Computed values

| Compound | Space group | Case | Theory | Remark | Result | measured |
|---|---|---|---|---|---|---|
| CaF2-type CoSi<sub>2</sub> | - | -1% biaxial strain in the (001) plane | DFT-r2SCAN | - | lowest zone-centre optic mode frequency (negative when imaginary) 329.6 cm^-1 | - |
| GaAlAsSb | P3m1 | +1.6% biaxial strain in the (0001) plane | PBE+D3(BJ) | - | computed band gap 0.20 eV | - |
| In<sub>2</sub>WO<sub>6</sub> | P4<sub>2</sub>/mnm, No. 136 | -1% biaxial strain in the (001) plane | DFT-PBE | - | V/N 12.6 Å3/atom | - |
| DyFeSi<sub>2</sub> | Immm, No. 71 | - | DFT-PBE | 4f levels left out | computed E<sub>CBM</sub> − E<sub>VBM</sub> over the mesh k-points only (may exceed the true E<sub>g</sub>, taken as 0 if below 0.1 eV) 0.00 eV | - |
| Cs<sub>2</sub>SnGeI<sub>6</sub> | P4/m, No. 83 | -3% uniaxial strain along [100] | HSE06@PBE | - | computed smallest direct gap 0.626 eV | Cs2SnGeI6 (alloy, R3m): band gap = 1.5 eV (film, optical absorption) |
| MgCoO<sub>2</sub> | P3m1, No. 156 | - | PET-OMat-S (machine-learned potential) | not the ground state; without LO-TO splitting | highest optical phonon frequency at Γ 511 cm^-1 | - |
| CsBa<sub>2</sub>PI<sub>2</sub> | P-6m2, No. 187 | on the lattice of CsBa2PBr2 | PBEsol+D3(BJ) | - | average electron effective mass 0.46 m_e | - |
| BiFe<sub>2</sub>AlO<sub>6</sub> | R3, No. 146 | -2.4% biaxial strain in the (0001) plane, other dimensions held | SCAN | - | computed band gap 1.31 eV | - |